{"formula": "InGa2AlS6", "sg": "Cm, monoclinic", "xc": "HSE06@PBE", "calculated band gap [eV]": 1.90}
{"formula": "WMoS4", "sg": "Pm, monoclinic", "case": "+2.25% biaxial strain in the (001) plane", "xc": "GW (G0W0@PBEsol)", "calculated band gap [eV]": 1.06, "experimental value": "unstrained WMoS4 (alloy, P63/mmc): band gap 1.4 eV (photoluminescence at ambient conditions)"}
{"formula": "β-MgCl2", "sg": "P-3m1", "xc": "r²SCAN+SOC", "calculated band gap [eV]": 6.38, "experimental value": "MgCl2 (R-3m): band gap 9.2 eV"}
{"formula": "Ruddlesden-Popper strontium orthostannate", "sg": "I4/mmm, tetragonal", "case": "-2% biaxial strain in the (100) plane", "xc": "B3LYP", "calculated band gap [eV]": 5.20, "experimental value": "unstrained Sr2SnO4 (Cmce): optical gap 4.6 eV (roughly, at an unstated temperature, by optical absorption)"}
{"formula": "Li13Sn5", "sg": "P-3m1, trigonal", "case": "-0.8% uniaxial strain along [1-100]", "xc": "DFT (PBEsol)", "calculated band gap [eV]": 0.00}
{"formula": "Cd2AsI", "sg": "P-6m2, hexagonal", "xc": "DFT-LDA", "calculated band gap [eV]": 0.00}
{"formula": "Bi2Se", "sg": "P-3m1, trigonal", "case": "-0.5% biaxial strain in the (0001) plane", "xc": "r²SCAN+D3(BJ)", "calculated band gap [eV]": 0.00}
{"formula": "Y3TlZnP4", "sg": "P-43m, cubic", "case": "-0.8% biaxial strain in the (001) plane", "xc": "HSE06@PBE", "calculated band gap [eV]": 1.43}
{"formula": "Ga5Al3Se8", "sg": "P3m1, trigonal", "case": "+2% biaxial strain in the (0001) plane", "xc": "PBE+D2", "calculated band gap [eV]": 0.77}
{"formula": "AlB7P8", "sg": "Imm2, orthorhombic", "xc": "r²SCAN+rVV10", "calculated band gap [eV]": 0.00}
{"formula": "Li2Y", "sg": "Fd-3m, cubic", "case": "on the lattice of Li2Ca", "xc": "DFT (PBEsol)", "calculated band gap [eV]": 0.00}
{"formula": "ScNbC2", "sg": "Pmma, orthorhombic", "case": "on the lattice of ScNbB2", "xc": "r2SCAN meta-GGA", "calculated band gap [eV]": 0.00}